DFT results

We ran HSE06+D3 on a two-dimensional crystal of monoclinic ordered PtS1.5Se0.5 (#12) (2L) and found that its calculated band gap is 1.78 eV. When In at the Sn position (In_Sn) in orthorhombic Pd2Sn (#62) (1 out of 8) is calculated with OFR2, the density of states within about 0.4 eV of the Fermi level is 0.342 states/eV per atom. When triclinic Rb6Zn3PTe5 (#1) (middle dopant pair) is calculated with hybrid DFT (HSE06), the lattice constant a is 8.940 Å, the lattice constant b is 8.923 Å, the lattice constant c is 15.87 Å and the shortest distance between the two P atoms is 4.294 Å. We ran PET-OMAD-S (machine-learned potential) on rhombohedral VTi3C3N (11-20) (#160) (6.0-Å-thick slab) and found that its surface energy is 3.54 J/m2. We ran DFT-PBEsol on orthorhombic SrLaIr2Ge4 (#38) and found that its volume is 20.6 Å³/atom. When tetragonal VMo (100) (#129) (12.2-Å-thick slab) is calculated with DFT (r2SCAN), the mean distance to the nearest neighbour is 2.563 Å, the distance between the film's outermost nuclei is 10.59 Å and the shortest distance between two atoms is 2.483 Å. We ran B1WC on orthorhombic Sc2S2Se (#71) and found that its calculated widest gap near the Fermi level is 2.270 eV and its calculated gap between filled and empty levels is 2.270 eV. We ran hybrid DFT (HSE06) on tetragonal MgTiTa (110) (#129) (6.9-Å-thick slab) and found that its calculated band gap is 0.00 eV. When Ta at the Zr position (Ta_Zr) (next to 4 Al, 4 Pd and 4 Zr) in tetragonal Zr3Pd2Al (#123) (1 out of 12) is calculated with hybrid DFT (HSE06), the density of states within about 0.4 eV of the Fermi level is 0.708 states/eV per atom. We ran DFT (r2SCAN) on Ag at the Au position (Ag_Au) in trigonal YAuSi (#157) (1 out of 9) and found that its density of states within about 0.4 eV of the Fermi level is 0.179 states/eV per atom. When cubic TmHg (110) (#221) (5.2-Å-thick slab) is calculated with DFT-PBEsol, the density of states within about 0.2 eV of the Fermi level is 5.000 states/eV per atom, the spin polarisation near the Fermi level is -85.07 % and the largest spin moment on one atom is 1.208 μB. When neutral Ga on the Ir site (Ga_Ir) in Heusler LiIrGa2 (cell size N_atoms = 32) is calculated with DFT (r2SCAN), the density of states within about 0.4 eV of the Fermi level is 0.320 states/eV per atom. We ran DFT-PBEsol on rhombohedral TiVO3 (#155) (remark: not the ground state) and found that its density of states within about 0.4 eV of the Fermi level is 0.560 states/eV per atom, its spin polarisation near the Fermi level is 32.91 % and its largest spin moment on one atom is 1.203 μB. When a neutral Sc vacancy in C14 Laves phase ScTc2 (P63/mmc) (36-atom cell, Sc-rich) is calculated with DFT-PBEsol, the formation energy is 4.52 eV. We ran MACE-MPA-0 (machine-learned potential) on neutral Ga on the P site (Ga_P) in tetragonal Fe5GaP (#123) (28-atom supercell, elemental reference states) and found that its formation energy is 2.00 eV. We ran optB88-vdW on Sb at the Hf position (Sb_Hf) in tetragonal Hf2Ge (#140) (1 out of 16) and found that its density of states within about 0.4 eV of the Fermi level is 0.417 states/eV per atom. When Nb substituting for Cr in Cr3Ir (Pm-3n) (1 in 24) is calculated with hybrid DFT (HSE06), the density of states within about 0.4 eV of the Fermi level is 0.828 states/eV per atom. When tetragonal TlHBr2 (#140) is calculated with HISS, the mean electron effective mass is 0.32 m_e. When MgZn4S3Te2 (R3m) is calculated with DFT-PBEsol, the formation energy is -0.64 eV/atom. We ran DFT-PBEsol on the (100) surface of PdGaAl (I4mm) (6.7 Å film) and found that its work function is 4.68 eV. We ran r²SCAN+D3(BJ) on tetragonal HgS (#136) and found that its volume is 26.9 Å³/atom. When HgS (F-43m) is measured, the volume is 25.05 Å³/atom (diffraction). When the (11-20) surface of CeTi2O6 (P-31m) (7.6 Å film) is calculated with hybrid DFT (HSE06), the surface energy is 1.08 J/m2. We ran DFT (r2SCAN) on Sc substituting for Ca in Ca2Pd2Si (Fdd2) (1 in 12) and found that its substitution energy is 0.42 eV. When a neutral Cr monovacancy (V_Cr) in hexagonal Ta4Cr3 (#191) (cell size N_atoms = 28) is calculated with DFT (r2SCAN), the mean outward shift of the defect site's first shell of neighbours is -0.018 Å and the largest shift of a host atom is 0.093 Å.